DFT results

1. TaSbO5 (Pm): GW (G₀W₀@PBE) calculated smallest direct gap 3.678 eV
2. α-quartz SiO2 (P3221), ε_[1-100] = +3%, uniaxial: HSE06 hybrid DFT calculated smallest direct gap 7.785 eV [experiment: unstrained SiO2 (P42/mnm): optical gap 8.75 eV (single crystal, 290 K, optical absorption threshold)]
3. WMo3S3Te5 (Pm): vdW-DF calculated smallest direct gap 0.718 eV
4. wurtzite-derived ZnSiN2, +1% (010) biaxial strain: HSE06@PBE calculated smallest direct gap 4.838 eV
5. ScAlN2O8 (C2): GGA-PBEsol calculated smallest direct gap 3.876 eV
6. In2Ga5AlN8 (indium gallium aluminum nitride) (P3m1), -1.6% (0001) biaxial strain: PBE+D3(BJ) calculated smallest direct gap 0.454 eV
7. MgCd2Te3 (magnesium cadmium telluride) (P3m1), -1% (0001) biaxial strain: PBEsol+D3 calculated smallest direct gap 1.054 eV
8. GeSi5C6 (P3m1), at the lattice parameters of SnSi5C6: GFN1-xTB (tight binding) calculated smallest direct gap 3.034 eV